[r²SCAN] Pb2BaF6 (No. 139): computed band gap = 4.57 eV
[HSE06] TiBaS3 (No. 186): computed band gap = 0.63 eV [measured: TiBaS3 (hexagonal room-temperature phase, P63cm): band gap 0.3 eV (300 K, scanning tunnelling spectroscopy)]